wurtzite cadmium selenide (space group P6_3mc), external pressure of 2 GPa / SevenNet-l3i5 (machine-learned potential) / volume 28.8 Å³ per atom [experiment: CdSe (P63mc) at ambient pressure: volume = 28.05 Å³/atom (diffraction)]
La2FeAlO6 (space group P4/mmm), at 4.5 GPa / RPBE (remark: doubtful) / net moment 0.26 μB per atom
NbAg7 (space group Im-3m) / r²SCAN / density of states within about 0.2 eV of the Fermi level 1.606 states/eV per atom
Ga2AlNAs2 (space group Cm) / vdW-DF-cx / density of states within about 0.2 eV of the Fermi level 0.030 states/eV per atom
tetragonal In3PSb2 (space group I-4m2) / PBE / volume 33.2 Å³ per atom
monoclinic CoSrAsO5 (space group C2) / r²SCAN / largest spin moment on one atom 2.850 μB
monoclinic Ti2Ta3C5 (space group C2/m), under uniaxial strain of +0.75% in the [010] direction / AM05 / density of states within about 0.2 eV of the Fermi level 0.305 states/eV per atom
trigonal CuRhCs4C4 (space group P-3m1) / PBE (remark: doubtful) / mean electron mass 0.47 electron masses
trigonal In4B2NSb5 (space group P3m1) / r²SCAN / density of states within about 0.4 eV of the Fermi level 0.337 states/eV per atom
orthorhombic Zr2SnSrO6 (space group Pmm2) / PBE / volume 14.8 Å³ per atom
PbZnSeTe (space group P3m1) / PBEsol / mean electron mass 0.30 electron masses
LaAlO3 (space group I4/mcm) / PBEsol / energy of formation -3.45 eV per atom [experiment: La2Al2O6 (R-3c): formation enthalpy = -3588 kJ/mol (298 K)]
Hf3Ni2Si3 (space group Cmcm), -3% biaxial strain in the (001) plane / PBEsol / longest distance from Ni to its first shell of neighbours 2.356 Å / strain normal to the (001) plane 2.364 %
orthorhombic Al4PN2Sb (space group Pmm2) / PET-OMat-S (machine-learned potential) / lowest optical phonon at the zone centre (negative if imaginary) 101.2 cm⁻¹
orthorhombic zirconium silicate (ZrSiO4) (space group Imm2), shear strain of +1.2% between the [100] and [001] directions / PBE (remark: doubtful) / hole mass (harmonic mean over directions) 2.857 m_e
hexagonal tungsten disulfide (WS2) (space group P6_3/mmc), under uniaxial strain of +4.5% in the [1-100] direction / PBE+D3(BJ) (remark: without LO-TO splitting) / top optical phonon 430 cm⁻¹ [experiment: unstrained WS2 (P63/mmc): highest zone-centre phonon = 438.3 cm⁻¹ (powder, 300 K, infrared reflectance)]
monoclinic ordered Ga0.75Al0.25N (space group Cm), -2% (010) biaxial strain / PBE / longest distance from Al to its first shell of neighbours 1.910 Å / strain normal to the (010) plane 1.336 %
monoclinic Cd2Au3Pd2Si3 (space group P2/m) / PBEsol / density 10.78 g/cm³ / mean distance to the nearest neighbour 2.562 Å / lattice constant a 6.270 Å / lattice constant b 2.822 Å / lattice constant c 9.931 Å / β of the conventional cell 102.8 °
rhombohedral Sb2SSeTe (space group R3m), +1.5% (0001) biaxial strain / PBE0@PBE / computed band gap 0.98 eV
tetragonal Al4NiCoRh2 (space group P4/mmm) / r²SCAN / density of states within about 0.2 eV of the Fermi level 0.406 states/eV per atom / spin polarisation near the Fermi level 30.75 % / largest spin moment on one atom 0.847 μB
orthorhombic TaVSi2 (space group Pmmm), external pressure of 10 GPa / PBE / density of states within about 0.2 eV of the Fermi level 0.569 states/eV per atom
RuNiCu4Al6 (space group P2/m) / PBEsol / density 5.893 g/cm³ / mean distance to the nearest neighbour 2.481 Å / lattice constant a 4.894 Å / lattice constant b 4.722 Å / lattice constant c 7.025 Å / β of the conventional cell 91.90 °
2H-tungsten diselenide / r²SCANh / computed band gap 1.51 eV [experiment: band gap = 1.21 eV (indirect, bulk)]
rhombohedral Al2YLaO6 (space group R32), -1% (10-10) biaxial strain / PBEsol / lattice constant c 12.72 Å / density 6.085 g/cm³ / mean distance to the nearest neighbour 1.974 Å / strain normal to the (10-10) plane 0.566 %
tetragonal CdCa3O4 (space group P4/mmm) / HSE06@PBE / computed smallest direct gap 3.722 eV
Co2NiSn2S2 (space group C2/m), +2% uniaxial strain along [001] / PBEsol / density of states within about 0.2 eV of the Fermi level 0.766 states/eV per atom / energy relative to the unstrained cell 2.629 meV/atom / uniaxial stress, positive in tension 2.759 GPa
MgZn3O4 (space group P3m1), -2.4% biaxial strain in the (0001) plane / PBEsol (remark: doubtful: the differences between the cells may be largely numerical noise or rounding) / hole mass (harmonic mean over directions) 0.715 m_e
trigonal InScYN3 (space group P3m1) / PBEsol / lowest optical phonon at the zone centre (negative if imaginary) 67.61 cm⁻¹ / mean electronic relative permittivity 9.525 / long-wavelength refractive index (mean over directions) 3.086
orthorhombic W3NbTe8 (space group Pmm2) / r²SCAN+rVV10 / density 8.816 g/cm³ / mean distance to the nearest neighbour 2.734 Å / lattice constant a 3.584 Å / lattice constant b 14.11 Å / lattice constant c 6.201 Å / mean distance from the Te site to its 3 nearest neighbours 2.746 Å
high quartz (silica), +1% (0001) biaxial strain / PBEsol / energy relative to the unstrained cell 1.179 meV/atom / mean in-plane stress, positive in tension 1.407 GPa
monoclinic Al8Cu3Co (space group C2) / MACE-MPA-0 (machine-learned potential) / bulk modulus 111 GPa
orthorhombic TaZrHf2O8 (space group Pmm2), +0.5% (001) biaxial strain / PBE / volume 11.3 Å³ per atom